Simulation summary

1. RuRhCo (Pmm2): PET-OMat-S (machine-learned potential) (remark: without LO-TO splitting) highest-frequency Γ mode without LO–TO splitting 213 cm-1
2. Cd2SSe (P3m1): Stillinger-Weber (force field) atomic volume 26 Å^3/atom
3. FeCo<sub>2</sub>Ni (P4/mmm): PET-OMat-S (machine-learned potential) E<sub>f</sub> 0.0 eV per atom
4. TiZrBi (P4/nmm): PET-OMat-S (machine-learned potential) (remark: doubtful: the cell is unstable against strain in DFT) incompressibility 79 GPa
5. KCaClBr<sub>2</sub> (Cmcm): GGA-PBEsol lowest optical phonon frequency at Γ (imaginary shown as negative) 39.04 cm-1
6. MgRh<sub>6</sub>Pt (C2/m): rMS-RPBEl electronic DOS in a window of about ±0.2 eV centered on the Fermi energy 1.098 states/eV per atom
7. YCoNiAs<sub>2</sub> (P4/nmm): SOGGA E<sub>f</sub> -0.9 eV per atom
8. Ta4NbFe (C2/m): r²SCAN magnetic moment 0.1 μ_B/atom
9. p-chloranil (C<sub>6</sub>Cl<sub>4</sub>O<sub>2</sub>), 3 GPa: r2SCAN+rVV10 (remark: doubtful) electron effective mass 2.46 m0
10. Rb<sub>2</sub>PdNiH<sub>6</sub> (P-3m1), fixed K<sub>2</sub>PdNiH<sub>6</sub> cell: r²SCAN mean nearest-neighbour (NN) spacing 1.865 angstrom, average Rb-site bond length (18 nearest neighbors) 3.179 angstrom
11. AuScO<sub>2</sub> (R-3m): GGA-PBEsol atomic volume 14 Å^3/atom
12. Nb<sub>2</sub>CSb MAX phase: OFR2 atomic volume 16 Å^3/atom
13. SrHOBr (P6<sub>3</sub>mc), fixed SrHOCl cell: PBEsol+D3 calculated VBM–CBM gap 4.8 eV
14. Cd<sub>4</sub>MnSe<sub>4</sub>Te (I-4): r2SCAN+rVV10 electron effective mass 0.09 m0
15. CaFe<sub>2</sub>B<sub>2</sub> (I4/mmm): HISS electronic DOS in a window of about ±0.4 eV centered on the Fermi energy 0.224 states/eV per atom, maximum local spin moment 1.543 μB
16. Zn2In2As2SeS (Pm), +1.12% shear strain between [100] and [010]: HSE calculated direct gap E<sub>g</sub>,dir 0.962 eV, optical transition energy (median) 5.193 eV
17. CuBi2PtO6 (R3): MACE-MPA-0 (machine-learned potential) E<sub>f</sub> -1.0 eV per atom
18. Ti<sub>4</sub>Mo<sub>3</sub> (C2/m), under biaxial strain of +3% in the (100) plane, other dimensions fixed: EAM (force field) elastic strain energy 30.86 meV/atom, mean in-plane normal stress in the tension-positive convention 9.252 GPa
19. ilmenite NiTiO3 (R-3): LDA+U (remark: not the ground state) magnetic moment 0.4 μ_B/atom; vs expt.: saturation moment per atom 0.446 μB (in a saturating field, 1.5 K, pulsed-field magnetisation)
20. Al<sub>4</sub>NP<sub>2</sub>As (Pmm2): GGA-PBEsol (remark: doubtful) mean high-frequency relative permittivity 9.048, directionally averaged long-wavelength refractive index 3.008
21. Nb<sub>6</sub>MnAl (Pm-3): GGA-PBEsol calculated VBM–CBM gap 0.0 eV
22. Nb<sub>3</sub>W<sub>5</sub> (Im-3m), -2.4% equibiaxial strain in (001): GGA-PBEsol atomic volume 16 Å^3/atom
23. La6As2P3Te (C2/m): r²SCAN lowest optical phonon frequency at Γ (imaginary shown as negative) 62.88 cm-1
24. NaTaO3 (Cmmm): LDA electron effective mass 0.47 m0